Simulation summary

At the DFT-r2SCAN level, B₅N₃PAs [Imm2] (under 4 GPa) shows a lowest zone-center optical phonon frequency (negative if imaginary) of 181.4 cm-1, an average κ_L at 300 K of 88.86 W/m·K and a mean phonon thermal conductivity κ_ph at 300 K, excluding phonon-isotope scattering of 93.68 W/m·K.

According to LDA (VWN), CaHfGa [P4/nmm] has a DOS near E_F (about ±0.2 eV) of 0.762 states/eV per atom.

At the DFT-r2SCAN level, BeZnSe₂ [R3m] (+3% uniaxial strain parallel to [0001]) shows an average Poisson strain of -0.625 %.

At the DFT (LDA) level, Sn₂PbSi₅ [Cm] (remark: doubtful: it includes the strain energy of another functional's geometry) shows an enthalpy of formation of 0.19 eV per atom.

At the DFT-PBEsol level, CsBeBr₂Cl [Cmc2₁] shows a relative permittivity ε_r (electronic contribution, averaged over directions) of 2.857 and a directionally averaged long-wavelength refractive index of 1.690.

According to DFT-PBEsol, Zr3TiN4O2 [Cm] has a B_0 of 174 GPa.

At the DFT-PBEsol level, Y₄HfZr₃Sb₄ [C2/m] shows a DOS near E_F (about ±0.4 eV) of 0.888 states/eV per atom, a VRH shear modulus G of 45.41 GPa, a Young's modulus E in the Hill approximation of 116.4 GPa, a maximum phonon frequency at Γ (simulation cell) of 223.7 cm-1, an YZrSb–YHfSb mixing energy (I4/mmm endmembers as reference) of -0.075 meV atom⁻¹ and a Poisson's ratio (Hill) of 0.281.

According to MACE-MPA-0 (machine-learned potential), LaZnSi [I4₁md] (remark: without LO-TO splitting) has a highest optical phonon frequency at Γ of 296 cm-1.

According to DFT-HSE06, Ba₂IrCu [R3m] ((0001) biaxial strain, ε = -1.5%) (remark: doubtful) has an avg. Fermi velocity v_F of 3.195 10⁵ m/s.

At the DFT-PBEsol level, Na₂SiTeO₆ [R3] shows a C33 of 115.0 GPa, a C44 of 27.86 GPa, a Poisson's ratio (Hill) of 0.272, a polycrystalline P-wave velocity of 6.110 km/s, a polycrystalline transverse sound velocity of 3.420 km/s and a Debye characteristic temperature from elastic data of 501.7 K.

At the DFT-PBEsol level, NiAlAs [F4̄3m] shows an enthalpy of formation of -0.46 eV per atom.

According to DFT-r2SCAN, NaIn2GaCl4 [P2/m] (remark: without LO-TO splitting) has a highest optical phonon frequency at Γ of 163 cm-1.

At the PET-OMat-S (machine-learned potential) level, rhombohedral BaTiO₃ (+0.5% uniaxial strain parallel to [112̄0]) shows a mean atomic volume of 13.6 A^3/atom. Experimentally, unstrained BaTiO3 (R3m) has a volume of 12.85 Å³/atom (diffraction).

At the HISS level, SiO₂ [Ibam] shows a calculated VBM–CBM gap of 8.65 eV. Experimentally, SiO2 (amorphous, fused silica) has a band gap of 9.0 eV (298 K).

According to DFT-r2SCAN, Nb₂PtAl₃ [Cmmm] ((001) biaxial strain, ε = +1%) (remark: without LO-TO splitting) has a highest optical phonon frequency at Γ of 343 cm-1.

At the PET-MAD-S 1.6 (machine-learned potential) level, BaScTe₂F [P4/mmm] shows a B_0 of 53 GPa.

At the r2SCAN+rVV10 level, Rb2MgCl2Br2 [I4/mmm] shows a mean atomic volume of 29.9 A^3/atom.

At the DFT-PBEsol level, TbCu2Al3 [P6/mmm] shows a DOS near E_F (about ±0.2 eV) of 1.528 states/eV per atom, a spin polarization near the Fermi level of -83.62 % and a largest atomic spin magnetic moment of 5.854 Bohr magnetons.

According to DFT-PBEsol, Co₂AlGe₂ [P3̄m1] ((0001) biaxial strain, ε = -1%) has a lowest zone-center optical phonon frequency (negative if imaginary) of 155.4 cm-1.

According to DFT-PBEsol, TaZnGaMg [I-4m2] has a C13 of 96.78 GPa, a C33 of 153.9 GPa, a C44 of 63.97 GPa, a Drude plasma energy ħω_p averaged over directions of 4.303 eV, a ħω_p,ab of 3.752 eV and a bare c-axis plasma frequency ω_p,c of 5.233 eV.

At the HSE12 level, MnCuAl [P4/nmm] (remark: without LO-TO splitting) shows a highest optical phonon frequency at Γ of 363 cm-1.

According to DFT-HSE06, Ta₃W₆NbNi₂ [Immm] has a calculated VBM–CBM gap of 0.00 eV.

According to DFT-r2SCAN, CsRbMg₂P₂ [P4mm] has a lowest zone-center optical phonon frequency (negative if imaginary) of 65.43 cm-1, an average κ_L at 300 K of 3.101 W/m·K, a κ_lat ⊥ c at 300 K of 4.241 W/m·K, a κ_ph ∥ c at 300 K of 0.821 W/m·K and a mean phonon thermal conductivity κ_ph at 300 K, excluding phonon-isotope scattering of 3.136 W/m·K.

At the HSE12s level, PtPd₃ [R3̄m] shows a DOS near E_F (about ±0.2 eV) of 1.320 states/eV per atom and an avg. Fermi velocity v_F of 3.828 10⁵ m/s.

At the DFT-PBEsol level, WCoP [P6̄2m] shows an enthalpy of formation of -0.56 eV per atom.

According to optB86b-vdW, W₆Ge₂P [P6̄2m] has a calculated VBM–CBM gap of 0.00 eV.

According to WC, Ga₂AlPSb₂ [P3m1] (fixed Ga₂AlPAs₂ cell) (remark: doubtful: the gap is so narrow that the bands may be crossed or inverted) has a calculated VBM–CBM gap of 0.02 eV.

According to WC, VWCu2 [Cmmm] has a DOS near E_F (about ±0.2 eV) of 1.128 states/eV per atom and an avg. Fermi velocity v_F of 3.188 10⁵ m/s.

According to r2SCAN+rVV10, AgVO₃ [R3̄] (remark: doubtful: it includes the strain energy of another functional's geometry) has an enthalpy of formation of -1.87 eV per atom.

According to TM, Ca3MgPSbI2 [Pm] has a hole conductivity effective mass (directional harmonic mean) of 0.525 m_0.

According to DFT (LDA), CdHgZn₂Te₄ [Cm] (+1% uniaxial strain parallel to [100]) has a mean atomic volume of 30.5 A^3/atom.

According to DFT-r2SCAN, YLuNbAsO8 [I-4m2] (remark: without LO-TO splitting) has a highest optical phonon frequency at Γ of 921 cm-1.